First-principles data

revTPSS predicts that a P substitutional on B in Nb3B2 (space group P4/mbm) (1/12 substitution) has a density of states within about 0.4 eV of the Fermi level of 0.300 states/eV per atom.

GGA-PBE gives a film, in (10-10) orientation, of SnCu (thickness: approx. 7 Å) a work function of 4.2 eV.

DFT-LDA gives a (10-10)-oriented rubidium hexafluorostannate surface (space group P-3m1) (film thickness 5.4 Å) an ionization energy of 7.2 eV.

GGA-PBEsol gives a film, in (100) orientation, of Co4Pd3 (film thickness ~10 Å, {211}-oriented with respect to the parent cubic axes, Ir in place of the outermost Pd) a density of states within about 0.2 eV of the Fermi level of 1.104 states/eV per atom, a spin polarisation near the Fermi level of -52.60 % and a largest spin moment on one atom of 1.903 μB.

GGA-PBE gives a (001)-oriented YSc2N3 surface (space group Immm) (film thickness 9.8 Å) an electron affinity of 3.5 eV.

PW91 predicts that the (010) surface of YZrPt2 (space group Amm2) (7.0 Å film) (remark: doubtful: it includes the strain energy of another functional's geometry) has a surface energy of 1.5 J/m2.

GGA-PBEsol gives the (100) surface of GeSi5 (space group I-4m2) (3.9 Å film, hydrogen-capped) an electron affinity of 3.0 eV.

PBE+D3(BJ) gives Ge substituting for Ga (site 2 of 8) in Ga8Se7S (space group Cm) (1 in 16) a substitution energy of 1.6 eV.

GGA-PBE gives TiCoCu2 (space group Pmmm) a density of states within about 0.2 eV of the Fermi level of 0.641 states/eV per atom, a mean Fermi velocity of 3.080 10⁵ m/s, a spin polarisation near the Fermi level of -23.32 % and a largest spin moment on one atom of 0.738 μB.

DFT-LDA gives the neutral O vacancy (3-fold site) in Zr3GeO8 (space group I-42m) (vs. pure elements, 24 atoms/cell) (remark: doubtful: it includes the strain energy of another functional's geometry) a formation energy of 6.8 eV.

GGA-PBE gives a Cd substitutional on Li in lithium zinc nitride (space group F-43m) (1/16 substitution) (remark: doubtful) a calculated widest gap near the Fermi level of 0.335 eV. As measured, undoped LiZnN (F-43m) has a band gap of 1.98 eV (photoacoustic spectroscopy).

GGA-PBE gives Ga4AlSb2As3 (space group Cm) an energy of mixing from Ga4AlSb5 and Ga4AlAs5 in the Imm2 structure of 16.98 meV/atom.

PBE+D3(BJ) gives a Si substitutional on Al (site 3 of 4) in Al4TeSeS2 (space group P3m1) (1/16 substitution) a substitution energy of 1.9 eV.

GGA-PBE predicts that a (11-20)-oriented RuCoNi surface (space group P3m1) (film thickness 6.5 Å) has a density of states within about 0.2 eV of the Fermi level of 1.485 states/eV per atom, a spin polarisation near the Fermi level of -23.46 % and a largest spin moment on one atom of 1.907 μB.

GGA-PBEsol predicts that a film, in (111) orientation, of indium (~9 Å thick, outermost In replaced by Ag) has a density of states within about 0.2 eV of the Fermi level of 0.362 states/eV per atom.

GGA-PBE gives a Cl substitutional on S (next to 2 Ga and 1 In) in InGaS2 (space group Pmn21) (1/16 substitution) (remark: doubtful: it includes the strain energy of another functional's geometry) a substitution energy of 0.6 eV.

HSEsol gives the (010) surface of ScGaAlN3 (space group Imm2) (6.6 Å film) an ionization energy of 5.2 eV.

r²SCAN gives the neutral Se vacancy (5-fold site) in NaPSe2 (space group C2/m) (supercell size: 32 atoms) a calculated widest gap near the Fermi level of 0.648 eV and a calculated gap between filled and empty levels of 0.226 eV.

PBE+D3 predicts that a sheet of InGaSSe (space group R3m) (2 layers) (remark: doubtful) has an electron affinity of 4.1 eV.

GGA-PBEsol gives a Fe substitutional on Co (6-fold site) in tricobalt tetrasulfide (space group I41/amd) (1/12 substitution) (remark: doubtful: the cells may differ in a second way, such as a distortion that only some of them made, so their differences needn't come from the stated change) a substitution energy of 0.2 eV.

PBE+D3(BJ) predicts that Sn3PtSe8 (space group P2/m) has a lattice constant a of 6.618 Å, a lattice constant b of 3.834 Å and a lattice constant c of 11.36 Å.

GGA-PBEsol predicts that corundum-type indium(III) oxide has a volume of 13 Å³/atom. In the lab, In2O3 (R-3c) shows a volume of 12.61 Å³/atom (diffraction).

GGA-PBE gives a (11-20)-oriented In3GaAlAs5 surface (space group R3m) (film thickness 6.3 Å) an ionization energy of 4.9 eV.

MACE-MPA-0 (machine-learned potential) predicts that TiNiGeSi (space group Pmn21) has a bulk modulus of 151 GPa.